Simulation summary

1. ordered PbS₀.₆₂₅Se₀.₃₇₅ (space group Cm, monoclinic), substitutional antimony on the selenium site (site 3 of 3), 16.7% Sb-doped: r2SCAN unit-cell edge length a 18.67 Å, b lattice parameter 4.281 Å, c 14.22 Å, average nearest-neighbor distance at the 6-coordinate dopant site 3.087 Å, volume change per atom 0.387 %
2. Cu₇P (space group Fm3̄m, cubic), neutral phosphorus on the copper site (next to 10 Cu and 2 P), supercell size: 32 atoms, chemical potential limit: Cu-rich: PET-MAD-S 1.6 (machine-learned potential) energy of formation 0.02 eV
3. Co3PtNi2 (space group P3m1), (11-20) surface, 3.8 Å film: HSE06 (remark: doubtful: the run may have ended in a false, metastable or unconverged electronic or spin state) work function 4.41 eV
4. CaSiN₂ (calcium silicon nitride) (space group I4̄2d, tetragonal), (110) facet, 3.7 Å thick film: HSE06 ionization energy 4.81 eV
5. AcLa (space group P4/mmm, tetragonal): r2SCAN (remark: doubtful: the cell and its end members may not have kept one structure) ΔE_mix vs. Fm3̄m Ac and Fm3̄m La 7.036 meV per atom
6. NiCoFe₂ (space group R3m, rhombohedral): PBEsol (remark: doubtful: the cell is unstable against strain in DFT) elastic tensor component C11 193.3 GPa, elastic tensor component C12 85.33 GPa, elastic tensor component C13 39.80 GPa, elastic tensor component C33 278.1 GPa, elastic tensor component C44 -39.47 GPa
7. Rh₅Ir₄ (space group I4/mmm, tetragonal), (110) facet, 11.4 Å thick film: PBEsol surface energy σ 3.23 J/m²
8. K₂CN₂ (potassium cyanamide) (space group C2/m, monoclinic), (100) facet, 8.1 Å thick film: PBEsol electron affinity χ 1.28 eV
9. Ni₅Si (space group P6̄2m, hexagonal), (101̄0) facet, 11.0 Å thick film: PBEsol work function 4.74 eV
10. AgIn2AsSe2 (space group I-4m2), (100) surface, 6.4 Å film: r2SCAN+D3(BJ)-ATM calculated bandgap energy 0.00 eV
11. Ta₃Zr₂Ge₄ (space group P2₁/c, monoclinic), (100) facet, 13.0 Å thick film: HSE12 (remark: doubtful: it includes the strain energy of another functional's geometry) surface energy σ 1.80 J/m²
12. TlInTiF6 (space group Cm), (010) surface, 12.1 Å film: r2SCAN calculated lowest direct bandgap 2.700 eV
13. PdK₂Te₂ (space group Immm, orthorhombic): PBEsol calculated bandgap energy 0.35 eV
14. AuV₅ (space group Cmmm, orthorhombic): TM DOS within ~0.4 eV of E_F 1.017 states/eV per atom
15. YFBr₂ (space group P6₃/mmc, hexagonal), two-dimensional structure, thickness of 3 layers: rev-vdW-DF2 electron affinity χ 3.78 eV
16. NiMnNa₂O₄ (space group P2/m, monoclinic), neutral manganese vacancy, calculated in a cell of 32 atoms: HSE03 calculated maximum bandgap in the neighbourhood of the Fermi energy 1.563 eV, calculated HOMO-LUMO gap 1.563 eV, total magnetic moment per cell 13 Bohr magnetons, largest single-site spin moment (m_max) 2.998 Bohr magnetons
17. GaAl3P2As2 (space group P-4m2), neutral Al-on-As antisite, 32-atom cell, from the pure elements: PBEsol (remark: doubtful) energy of formation 3.49 eV
18. 1T-hafnium diselenide, two-dimensional structure, thickness of 2 layers: LDA calculated lowest direct bandgap 1.314 eV [expt.: bulk HfSe2 (1T, P-3m1): smallest direct gap = 2.02 eV (reflectivity)]
19. ReLiNaI₆ (space group P312, trigonal): LDA (remark: not the ground state) magnetic moment per atom 0.33 Bohr magnetons per atom
20. V3W5 (space group P4/mmm), neutral V vacancy (site 1 of 2), 32-atom cell: r2SCAN DOS within ~0.4 eV of E_F 0.676 states/eV per atom
21. Pd3Ag2Al (space group C2/m), neutral Ag vacancy (site 3 of 3), 36-atom cell: r2SCAN+D3(BJ)+SOC DOS within ~0.4 eV of E_F 0.260 states/eV per atom
22. TaHf₂S₄Se₂ (space group C2/m, monoclinic): rVV10 DOS within ~0.2 eV of E_F 0.358 states/eV per atom, Voigt–Reuss–Hill shear modulus 25.73 GPa, isotropic Young's modulus in the Voigt–Reuss–Hill (VRH) scheme 63.38 GPa, Poisson's ratio from the Hill-averaged bulk and shear moduli 0.231
23. MnCaCsCl₆ (space group C2, monoclinic): r2SCAN largest single-site spin moment (m_max) 3.761 Bohr magnetons
24. Pd₅ScTe (space group P4/mmm, tetragonal): HSE06 DOS within ~0.4 eV of E_F 0.247 states/eV per atom
25. Rb2PoCl6 (space group I4/m), (101) surface, 6.0 Å film: HSEsol electron affinity χ 3.09 eV
26. 1T-niobium diselenide: GFN1-xTB (tight binding) DOS within ~0.4 eV of E_F 1.036 states/eV per atom
27. GdAlO₃ (gadolinium aluminate) (space group R3̄c, rhombohedral), neutral gadolinium on the aluminum site, calculated in a cell of 40 atoms: PBEsol average nearest-neighbor outward relaxation at the defect site 0.227 Å, largest atomic shift in the host crystal 0.311 Å
28. Pd₇YSi₂ (space group I4/mmm, tetragonal): PBEsol DOS within ~0.2 eV of E_F 0.292 states/eV per atom, Voigt–Reuss–Hill shear modulus 56.46 GPa, isotropic Young's modulus in the Voigt–Reuss–Hill (VRH) scheme 152.2 GPa, elastic tensor component C11 237.0 GPa, elastic tensor component C12 156.4 GPa, elastic tensor component C13 112.9 GPa
29. In₅Ag (space group I4/mcm, tetragonal), substitutional cadmium on the indium site (9-fold site), 1-in-20 replacement: r2SCAN+SOC DOS within ~0.4 eV of E_F 0.336 states/eV per atom
30. TiWZr₂Te₈ (space group C2/m, monoclinic), two-dimensional structure, thickness 1 layer: r2SCAN+rVV10 DOS within ~0.2 eV of E_F 0.629 states/eV per atom
31. CsRbCdNiF6 (space group F-43m): MACE-MPA-0 (machine-learned potential) (remark: not the ground state) volume per atom 16.7 A^3/atom
32. 9R-barium metasilicate: HSE06 calculated maximum bandgap in the neighbourhood of the Fermi energy 5.416 eV, calculated HOMO-LUMO gap 5.416 eV